{"formula": "Ag2AuPt", "sg": "R-3m, No. 166", "xc": "r2SCAN", "volume [Å^3/atom]": 16.6}
{"formula": "Sc3PdGa3Ge2", "sg": "P-62m", "xc": "r2SCAN", "volume [Å^3/atom]": 17.4}
{"formula": "Bi2In9Zn", "sg": "P4/mmm, No. 123", "xc": "r2SCAN", "volume [Å^3/atom]": 26.8}
{"formula": "IrTiV2", "sg": "P4_2/mmc, No. 131", "xc": "r2SCAN", "volume [Å^3/atom]": 14.1}
{"formula": "Fe2OTe3Zn2", "sg": "P-4m2, No. 115", "xc": "r2SCAN", "volume [Å^3/atom]": 22.9}
{"formula": "C10H8Cl2CoN2", "sg": "P-1", "xc": "r2SCAN+rVV10", "volume [Å^3/atom]": 11.0, "experiment": "volume 11.46 Å³/atom (180 K, diffraction)"}
{"formula": "PtRhV6", "sg": "Pm-3, No. 200", "xc": "r2SCAN", "volume [Å^3/atom]": 13.5}
{"formula": "Si2Zr3", "sg": "P4/mbm, No. 127", "xc": "r2SCAN", "volume [Å^3/atom]": 18.7}
{"formula": "IMgS2Sb", "sg": "C2/m, No. 12", "xc": "r2SCAN+rVV10", "volume [Å^3/atom]": 25.1}
{"formula": "CrNa2NpSe4", "sg": "P2/m, No. 10", "xc": "r2SCAN", "volume [Å^3/atom]": 23.9}
{"formula": "EuK2P2S7", "sg": "C2, No. 5", "xc": "r2SCAN+rVV10", "volume [Å^3/atom]": 26.1}
{"formula": "C28H24N2O4S2", "sg": "P-1, No. 2", "xc": "r2SCAN+rVV10", "volume [Å^3/atom]": 9.9}
{"formula": "Bi4MnTe7", "sg": "C2/m, No. 12", "xc": "r2SCAN+rVV10", "volume [Å^3/atom]": 33.5}
{"formula": "CuFeNi6", "sg": "P-6m2, No. 187", "xc": "r2SCAN", "volume [Å^3/atom]": 10.8}
{"formula": "Al2Ir3Mg", "sg": "P4/mmm, No. 123", "xc": "r2SCAN", "volume [Å^3/atom]": 13.8}
{"formula": "AuMnPtZn", "sg": "P4mm, No. 99", "xc": "r2SCAN", "volume [Å^3/atom]": 15.2}
{"formula": "Ac2PaRbS6", "sg": "R3, No. 146", "xc": "r2SCAN+rVV10", "volume [Å^3/atom]": 31.5}
{"formula": "CaLa2OSn", "sg": "P4/mmm, No. 123", "xc": "r2SCAN+rVV10", "volume [Å^3/atom]": 24.6}
{"formula": "Au3La8NRh3", "sg": "R-3m, No. 166", "xc": "r2SCAN", "volume [Å^3/atom]": 28.6}
{"formula": "Au4InMg5", "sg": "P4/mmm, No. 123", "xc": "r2SCAN", "volume [Å^3/atom]": 18.6}
{"formula": "F3Li2Rb", "sg": "I4/mmm, No. 139", "xc": "r2SCAN", "volume [Å^3/atom]": 12.1}
{"formula": "ErPdSn", "sg": "Pnma, No. 62", "xc": "r2SCAN", "volume [Å^3/atom]": 21.5}
{"formula": "AgAuS4V2", "sg": "P-3m1, No. 164", "xc": "r2SCAN", "volume [Å^3/atom]": 17.3}
{"formula": "LiNa3Pu3S8", "sg": "R-3m, No. 166", "xc": "r2SCAN", "volume [Å^3/atom]": 23.7}